{"formula": "tetragonal MgCdZn2O4", "sg": "I-4m2", "xc": "sX-LDA", "computed bandgap [eV]": 1.90}
{"formula": "tetragonal Cr2Rh3", "sg": "I4/mmm", "xc": "PET-OMat-S (machine-learned potential)", "atomic volume [Å³ per atom]": 13.8}
{"formula": "CoAg3Cu2", "sg": "C2/m", "case": "spins 120° spiral", "xc": "DFT (LDA)", "net magnetic moment μ [μB per atom]": 0.00}
{"formula": "tetragonal Gd3AlO", "sg": "P-4m2", "case": "P = 3 GPa", "xc": "r2SCAN+SOC", "average DOS within approximately ±0.4 eV of the Fermi level [states/eV per atom]": 0.493, "maximum local spin moment [μ_B]": 6.905, "maximum absolute m_orb over all atomic sites [μ_B]": 0.014}
{"formula": "trigonal AuPbBi", "sg": "P3m1", "case": "under biaxial strain of +2% in the (0001) plane, other dimensions fixed", "xc": "DFT-r2SCAN", "average DOS within approximately ±0.2 eV of the Fermi level [states/eV per atom]": 0.382, "average v_F [10⁵ m/s]": 7.907, "average in-plane stress (tensile positive) [GPa]": 1.046}
{"formula": "cubic HfFe4Zr", "sg": "F-43m", "case": "+1% [001] uniaxial strain", "xc": "r2SCAN+rVV10", "net magnetic moment μ [μB per atom]": 1.20}
{"formula": "Sr2Y4Au4ZnAgIn6", "sg": "Imm2", "xc": "DFT-HSE06", "computed bandgap [eV]": 0.00}
{"formula": "orthorhombic Cr5Mn", "sg": "Cmmm", "xc": "DFT-PBEsol", "net magnetic moment μ [μB per atom]": 0.02}
{"formula": "hexagonal LiICl2", "sg": "P6_3/mmc", "case": "P = 2 GPa", "xc": "DFT-HSE06", "atomic volume [Å³ per atom]": 25.1}
{"formula": "orthorhombic Ba3Ti2O7", "sg": "Imm2", "xc": "DFT-r2SCAN", "remark": "doubtful: two programs disagree under PBEsol", "CBM effective mass [m_e]": 0.92}
{"formula": "rhombohedral YScCO", "sg": "R-3m", "xc": "DFT-r2SCAN", "computed minimum vertical band gap [eV]": 0.629}
{"formula": "cubic Y2MnS4", "sg": "Fd-3m", "case": "+2% [001] uniaxial strain", "xc": "DFT-PBEsol", "CBM effective mass [m_e]": 0.23}
{"formula": "rhombohedral In2PbFeCl6", "sg": "R-3", "case": "-0.8% [11-20] uniaxial strain", "xc": "MACE-MPA-0 (machine-learned potential)", "ΔE vs. the undeformed cell [meV/atom]": 0.097, "uniaxial stress σ (positive in tension) [GPa]": -0.127}
{"formula": "C14H30Cl2N4O8", "sg": "P1", "xc": "rVV10", "lattice parameter a [Å]": 6.678, "b-axis length [Å]": 8.536, "lattice constant c [Å]": 8.640, "mass density [g/cm³]": 1.571, "average nearest-neighbor distance [Å]": 1.164, "minimum distance from Cl to its nearest neighbors [Å]": 1.466, "observed": "a = 6.733, b = 8.652, c = 8.876 Å (single crystal, 298 K, single-crystal XRD, on the paper's own axes)"}
{"formula": "orthorhombic Ba3Pd2Cd2", "sg": "Immm", "xc": "DFT-PBEsol", "formation enthalpy [eV atom⁻¹]": -0.40}
{"formula": "rhombohedral Nb6Fe7", "sg": "R-3m", "case": "P = 2 GPa", "xc": "PET-OMat-S (machine-learned potential)", "atomic volume [Å³ per atom]": 14.0}
{"formula": "orthorhombic Li2GeO3", "sg": "Cmc2_1", "xc": "DFT-r2SCAN", "mass density [g/cm³]": 3.537, "average nearest-neighbor distance [Å]": 1.803, "lattice parameter a [Å]": 9.586, "b-axis length [Å]": 5.442, "lattice constant c [Å]": 4.842, "average Ge-site bond length (4 nearest neighbors) [Å]": 1.771, "observed": "density 3.53 g/cm³ (294 K), a = 9.634, b = 5.481, c = 4.843 Å (diffraction, on the paper's own axes)"}
{"formula": "BeFe2Si", "sg": "P4/mmm", "xc": "DFT-PBEsol", "remark": "doubtful: differences from other cells or methods may come from unequal k-meshes, smearings or other settings", "elastic modulus C44 [GPa]": 158.7}
{"formula": "BaV5O8", "sg": "P4/m", "xc": "r2SCAN+D3(BJ)", "formation enthalpy [eV atom⁻¹]": -2.64}
{"formula": "tetragonal PdAgSb4", "sg": "P4/mmm", "xc": "SevenNet-l3i5 (machine-learned potential)", "atomic volume [Å³ per atom]": 25.6}
{"formula": "orthorhombic BeCd3Se2Te2", "sg": "Pmm2", "xc": "rSCAN", "computed bandgap [eV]": 1.10}
{"formula": "tetragonal TaIr2Al5", "sg": "I4/mmm", "xc": "PET-OMat-S (machine-learned potential)", "formation enthalpy [eV atom⁻¹]": -0.58}
{"formula": "trigonal Ti4TaCrGe4", "sg": "P3m1", "xc": "DFT-r2SCAN", "net magnetic moment μ [μB per atom]": 0.28}
{"formula": "trigonal SnV3S5Te3", "sg": "P3m1", "xc": "r2SCAN+D3(BJ)", "mass density [g/cm³]": 5.234, "average nearest-neighbor distance [Å]": 2.536, "lattice parameter a [Å]": 3.383, "lattice constant c [Å]": 26.08, "average Sn-site bond length (3 nearest neighbors) [Å]": 2.525}
{"formula": "monoclinic Hf3Se4Te2", "sg": "C2/m", "case": "P = 1 GPa", "xc": "HSE06+D3(BJ)", "computed bandgap [eV]": 0.37}
{"formula": "tetragonal AgNi2VS4", "sg": "P-42m", "xc": "WC", "remark": "doubtful: it includes the strain energy of another functional's geometry", "formation enthalpy [eV atom⁻¹]": -0.57}
{"formula": "tetragonal Zr2PdNi3In2", "sg": "P-4m2", "xc": "DFT-r2SCAN", "atomic volume [Å³ per atom]": 16.1}
{"formula": "orthorhombic HfTi2Pt4Sb4", "sg": "Aem2", "xc": "DFT-HSE06", "formation enthalpy [eV atom⁻¹]": -1.00}
{"formula": "tetragonal InGa2Al2P5", "sg": "I-4m2", "xc": "PET-OMat-S (machine-learned potential)", "elastic modulus C44 [GPa]": 56.01, "Poisson's ratio (Hill)": 0.255, "empirically estimated Vickers hardness [GPa]": 6.591, "v_L (polycrystal) [km/s]": 6.152, "aggregate shear-wave velocity V_S [km/s]": 3.526, "Debye characteristic temperature from elastic data [K]": 416.8}
{"formula": "LiMnAs", "sg": "P4/nmm", "case": "on the lattice of CrMnAs", "xc": "PBEsol+DMFT", "largest local d moment surviving at long times in the paramagnet [μ_B]": 3.163, "max. instantaneous d moment [μ_B]": 3.392}
{"formula": "BaCu2O4", "sg": "I41/a", "xc": "MACE-MPA-0 (machine-learned potential)", "formation enthalpy [eV atom⁻¹]": -1.37}
{"formula": "orthorhombic TlVF8", "sg": "Amm2", "xc": "DSH", "strong-absorption onset (α = 10 μm⁻¹) [eV]": 7.303, "R at 589 nm [%]": 5.439, "real part of the complex refractive index at 589 nm": 1.608, "imaginary part of the refractive index at 589 nm": 0.000, "real part of the complex refractive index at 193 nm": 1.896, "imaginary part of the refractive index at 193 nm": 0.000}